Simulation summary

GGA-PBEsol run on silver chromite (C2/m, no. 12), +1.5% (010) biaxial strain finished: largest local magnetic moment (spin contribution) = 2.646 μB, strain energy = 5.069 meV atom⁻¹, average in-plane stress (σxx + σyy)/2 (tensile > 0) = 4.912 GPa
PBE+U run on manganese selenate (Cmcm, no. 63) (remark: not the ground state) finished: largest local magnetic moment (spin contribution) = 4.526 μB [experiment: ordered moment 4.76 μB (α, NiSO4 type, for Mn, 5 K, neutron diffraction)]
r²SCAN run on Y3Mn2Sb3O14 (R-3m, no. 166) finished: largest local magnetic moment (spin contribution) = 4.570 μB
PBE+U run on cesium nickel oxide (Cs3Ni2O4) (F222, no. 22) finished: largest local magnetic moment (spin contribution) = 1.830 μB
PBEsol+U run on manganese zinc titanium oxide (MnZnTi2O6) (R3, no. 146) finished: largest local magnetic moment (spin contribution) = 4.595 μB
LDA+U run on vanadium tin sulfide (VSnS4) (P3m1, no. 156), -0.75% (0001) biaxial strain finished: largest local magnetic moment (spin contribution) = 1.360 μB
r²SCAN run on Y3VO7 (C2221) finished: largest local magnetic moment (spin contribution) = 0.000 μB
GGA-PBEsol run on potassium manganese fluoride (P4/mmm, no. 123) finished: largest local magnetic moment (spin contribution) = 4.114 μB [experiment: KMnF3 (Pnma): ordered moment 4.8 μB (for Mn, 10 K, neutron powder diffraction)]
GGA-PBE run on Zr-Fe-Ga compound Zr2Fe3Ga (P6_3/mmc, no. 194) finished: largest local magnetic moment (spin contribution) = 1.620 μB
GGA-PBE run on copper tungstate (P-1, no. 2), (010) biaxial strain, ε∥ = +3%, ε⊥ = 0 finished: largest local magnetic moment (spin contribution) = 0.608 μB, strain energy = 12.93 meV atom⁻¹, average in-plane stress (σxx + σyy)/2 (tensile > 0) = 5.799 GPa [experiment: unstrained CuWO4 (triclinic cuproscheelite, P-1): ordered moment 0.67 μB (for Cu)]
GGA-PBE run on lutetium nickel iron oxide (LuNiFeO4) (R3m, no. 160), -3% (0001) biaxial strain finished: largest local magnetic moment (spin contribution) = 2.560 μB, strain energy = 15.44 meV atom⁻¹, average in-plane stress (σxx + σyy)/2 (tensile > 0) = -7.649 GPa
HSE run on sodium cobalt ruthenium oxide (Na2CoRuO4) (C2/m, no. 12) finished: largest local magnetic moment (spin contribution) = 2.669 μB